| Compound | Symmetry | Case | observed | Functional | Remark | Result |
|---|---|---|---|---|---|---|
| monoclinic Pb6S5Se | P2/m | - | - | SevenNet-0 (machine-learned potential) | - | B_0 48 GPa |
| trigonal MgZnO2 | P3m1 | - | Mg0.5Zn0.5O (alloy): band gap = 4.5 eV (film, metastable solid solution) | PBE0@PBE | - | computed bandgap energy 3.85 eV |
| cubic TiNi2Au | Fm-3m | - | - | PBEsol | - | min. optical phonon freq. at Γ (imag. as negative) 152.1 cm⁻¹ |
| trigonal Ag2CoGeO4 | P-3m1 | - | - | PBE+D3(BJ) | - | V/N 12.8 A^3/atom |
| lautite (CuAsS) | - | - | - | r2SCAN | - | density of states within about 0.4 eV of the Fermi energy 0.070 states/eV per atom |
| alpha-PbF2 | - | - | formation enthalpy = -677 kJ/mol (orthorhombic) | rev-vdW-DF2 | - | enthalpy of formation -2.47 eV per atom |
| elpasolite Na2LiAlH6 | - | ε_[110] = +2%, uniaxial | - | PBE | doubtful | directionally averaged hole effective mass (harmonic mean) 0.638 mₑ |
| cubic HfN | F-43m | - | HfN (Fm-3m): volume = 11.53 Å³/atom (diffraction) | PBEsol | - | V/N 14.5 A^3/atom |
| trigonal TiTa2Nb3N6 | P3m1 | biaxially strained by +1.6% in the (0001) plane, cell otherwise fixed | - | rev-vdW-DF2 | - | density of states within about 0.4 eV of the Fermi energy 0.319 states/eV per atom |
| Li3Co2AuO6 | C2/m | - | - | SevenNet-0 (machine-learned potential) | doubtful: it relaxed to a cell whose proportions differ from the given one's by over 8% | B_0 79 GPa |
| cubic MoAl2 | Fm-3m | - | - | PBEsol | - | min. optical phonon freq. at Γ (imag. as negative) 268.6 cm⁻¹ |
| orthorhombic NbMnB2 | Amm2 | ferromagnetic (100) sheets with alternating magnetization | - | PBE | - | crystal density 7.045 g/cm3; mean nearest-neighbour distance 2.041 Å |
| tetragonal Bi2Se | I41/amd | ε_[001] = +1.5%, uniaxial | - | GFN1-xTB (tight binding) | - | total energy per atom referenced to zero strain 1.769 meV atom⁻¹; σ (uniaxial, tension positive) 1.213 GPa |
| tetragonal Rb2Ca2AsSb | P4mm | (001) in-plane biaxial strain of +0.5% | - | PBEsol | - | a-axis length 5.240 Å; cell length c 8.121 Å; crystal density 3.335 g/cm3; mean nearest-neighbour distance 3.199 Å; shortest Ca–neighbor distance in the first coordination shell 2.965 Å; maximum distance from Ca to its first-shell neighbors 3.121 Å |
| hexagonal GeSiC2 | P-6m2 | ε_[0001] = +1%, uniaxial | - | vdW-DF-cx | - | effective mass of electrons 0.40 mₑ |
| rhombohedral MgFeO2 | R-3m | ε_[1-100] = +1%, uniaxial | - | PET-OMat-S (machine-learned potential) | - | V/N 10.2 A^3/atom |